DFT results

Ti2Te3S in C2/m; r2SCAN+rVV10; bulk elastic modulus 28 GPa
KZr10O2N9 in P-3m1; r2SCAN meta-GGA; net spin moment 0.00 μB/atom
ScHf7Au8In8 intermetallic in F-43m, cubic; r2SCAN meta-GGA; calculated density 11.78 g/cc; ΔE vs. competing phases 9 meV/atom; E_coh 4.50 eV atom⁻¹; total density of states (TDOS) at EF 0.32 per eV per atom
yttrium carbide Y4C5 in Pbam, orthorhombic, (110) surface plane; RPBE; energy of nitrogen adsorption with the revised Perdew–Burke–Ernzerhof (RPBE) functional -1.35 eV
KSi2As2 in Immm, orthorhombic; r2SCAN+rVV10; calculated density 3.01 g/cc; ΔE vs. competing phases 8 meV/atom; E_coh 3.70 eV atom⁻¹
Ag15Cd8GaGe8S32 in P1, triclinic; r2SCANh; calculated density 4.71 g/cc; ΔE vs. competing phases 32 meV/atom
W2NiRu in Cmcm, (010) surface, no spin; r2SCAN meta-GGA; surface formation energy 2.49 J/m²
titanium molybdenum aluminum silicide TiMoAl2Si2 in F222, orthorhombic; r2SCAN meta-GGA; modulus of elasticity in shear 89 GPa; Young's modulus 224 GPa
ScPt7 in I4/mmm; r2SCAN meta-GGA; net spin moment 0.00 μB/atom
rhodium technetium oxide RhTc2O6 in P4_2/mnm, tetragonal, spin-paired calculation; r2SCAN meta-GGA; calculated density 6.83 g/cc; E_coh 5.27 eV atom⁻¹; total density of states (TDOS) at EF 0.481 per eV per atom
nickel gallium nitride Ni5Ga2N in Cmmm, orthorhombic; r2SCAN meta-GGA; bulk elastic modulus 196 GPa
vanadium oxide V2O5 in P2_1/m, monoclinic; r2SCAN+U+rVV10; calculated density 3.54 g/cc; vs measured: V2O5 (α, Pmmn): density 3.4 g/cm³
Pt2GaGeSe8 in P2/m; r2SCAN+D4; mean atomic volume 21.2 Å^3/atom
lithium indium telluride Li2InTe2 in P-3m1, trigonal, H in an interstitial position; r2SCAN meta-GGA; H–host binding energy for a single guest atom -0.69 eV; effective volume of one added hydrogen atom 20.9 Å3; change in total magnetic moment of the cell on adding one H atom 0.00 μB
Li2VO3(OH) in P2_1, monoclinic, (001) surface plane; r2SCAN+rVV10; surface formation energy 0.33 J/m²
BaZnOS in Cmcm, orthorhombic; r2SCAN meta-GGA; theoretical band gap 2.66 eV; vs measured: optical gap 3.9 eV (give or take 0.3, at an unstated temperature, by diffuse-reflectance spectroscopy)
Mn4GeAs3 in Pm-3m; r2SCAN meta-GGA; mean atomic volume 17.6 Å^3/atom
titanium ruthenium telluride TiRuTe in F-43m, cubic, (100) surface plane; r2SCAN meta-GGA; surface formation energy 1.60 J/m²
titanium osmium germanide Ti4Os5Ge in C2/m, monoclinic; r2SCAN meta-GGA; net spin moment 0.00 μB/atom
cesium rhodium oxide CsRh3O6 in Cmcm, orthorhombic; r2SCAN meta-GGA; modulus of elasticity in shear 22 GPa; Young's modulus 60 GPa
lithium iron aluminum oxide LiFeAl4O8 in F-43m, cubic; r2SCAN+U; theoretical band gap 2.54 eV
lead indium ruthenium oxide Pb3InRu4O14 in C2, monoclinic, spin-paired calculation; r2SCAN meta-GGA; calculated density 8.36 g/cc; E_coh 4.69 eV atom⁻¹; total density of states (TDOS) at EF 0.635 per eV per atom
indium molybdenum oxide In2Mo3O12 in R-3c, rhombohedral; r2SCAN+rVV10; calculated density 3.56 g/cc; ΔE vs. competing phases 11 meV/atom; E_coh 5.41 eV atom⁻¹
lanthanum iridium germanide LaIr2Ge2 in P4/nmm, tetragonal, (112) surface plane; r2SCAN meta-GGA; WF 3.92 eV